Simulation summary

With PBEsol, we obtain for C3Si5 (No. 38) (at 4 GPa) an average volume per atom of 12 Å^3/atom. With HSE03, we obtain for As2PSc6Se3 (No. 12) (-1.2% uniaxial strain along [100]) an average volume per atom of 20 Å^3/atom. With MACE-MPA-0 (machine-learned potential), we obtain for NbIrSn (F-43m) an average volume per atom of 20 Å^3/atom. With HSE06, we obtain for HfNiRh2 (No. 123) an average volume per atom of 14 Å^3/atom. Calculations on Al3AsGaSb3 (No. 156) with HSE06 yield an average volume per atom of 28 Å^3/atom. With HSE06, we obtain for Be3HgS3Se (No. 160) an average volume per atom of 18 Å^3/atom. With r2SCAN, we obtain for Cu3SbTe4 (No. 121) an average volume per atom of 28 Å^3/atom. With r2SCAN+D3(BJ), we obtain for ClH2I3La2 (No. 156) an average volume per atom of 28 Å^3/atom. With SCAN, we obtain for wurtzite CdTe (P63mc) an average volume per atom of 35 Å^3/atom. Experimentally, CdTe (F-43m) has a volume of 34.01 Å³/atom (diffraction). With HSE06, we obtain for B19 AuTi martensite (-2% biaxial strain in the (100) plane) an average volume per atom of 16 Å^3/atom. Experiment gives unstrained AuTi (Pm-3m) a volume of 17.23 Å³/atom (diffraction). With r2SCAN, we obtain for Hg2Mg2S5Zn (No. 160) (-0.75% biaxial strain in the (11-20) plane) an average volume per atom of 23 Å^3/atom. Calculations on ordered Ba0.5Ca0.5Se (No. 166) with N12-SX yield an average volume per atom of 31 Å^3/atom. Calculations on CdF6Tl (No. 148) with PBEsol yield an average volume per atom of 17 Å^3/atom. Calculations on CaF2-type nickel disilicide with LDA yield an average volume per atom of 13 Å^3/atom. As measured, it has a volume of 13.17 Å³/atom (diffraction). With PBEsol, we obtain for Sn4PbSe5 (I4/m) (at 2 GPa) an average volume per atom of 26 Å^3/atom. Calculations on N6Zn (No. 5) (+2% uniaxial strain along [100]) with PET-MAD-S 1.6 (machine-learned potential) yield an average volume per atom of 14 Å^3/atom. With vdW-DF-cx, we obtain for ilmenite-type sodium niobate an average volume per atom of 13 Å^3/atom. In the lab, NaNbO3 (R-3) shows a volume of 12.83 Å³/atom (diffraction). Calculations on AsBrMgSr (No. 129) with r2SCAN yield an average volume per atom of 27 Å^3/atom. With r2SCAN+rVV10, we obtain for Ag5Ir2 (No. 12) an average volume per atom of 16 Å^3/atom. With HSE06, we obtain for CsRbHgF6 (P3m1) an average volume per atom of 19 Å^3/atom. Calculations on AsIn4P2Sb (No. 121) with PET-OMAD-S (machine-learned potential) yield an average volume per atom of 28 Å^3/atom. With PET-MAD-S 1.6 (machine-learned potential), we obtain for AsBa4Cu2P (No. 10) an average volume per atom of 36 Å^3/atom. With PET-MAD-S 1.6 (machine-learned potential), we obtain for Cd3S2Se2Sn (No. 65) an average volume per atom of 23 Å^3/atom. With HSE06, we obtain for Cl6MgSrTl2 (No. 148) an average volume per atom of 29 Å^3/atom. With HSE06, we obtain for O6PbSnSr2 (No. 14) (at 8 GPa) an average volume per atom of 13 Å^3/atom. Calculations on cristobalite-like boron phosphate (at 8 GPa) with vdW-DF3-opt1 yield an average volume per atom of 9 Å^3/atom. Experiment gives BPO4 (I-4) at ambient pressure a volume of 10.38 Å³/atom (diffraction). Calculations on O16TaV3Zn6 (No. 8) with PBEsol yield an average volume per atom of 11 Å^3/atom. Calculations on ruthenium monosilicide (No. 62) with r2SCAN yield an average volume per atom of 13 Å^3/atom. Calculations on CdFrI3 (No. 221) with HSE06 yield an average volume per atom of 43 Å^3/atom. With r2SCAN, we obtain for Ir2RuW (No. 119) an average volume per atom of 14 Å^3/atom. Calculations on Cd4S7SeZn4 (No. 156) with LDA yield an average volume per atom of 22 Å^3/atom. Calculations on K5NaO2Po (No. 123) with PET-MAD-S 1.6 (machine-learned potential) yield an average volume per atom of 32 Å^3/atom.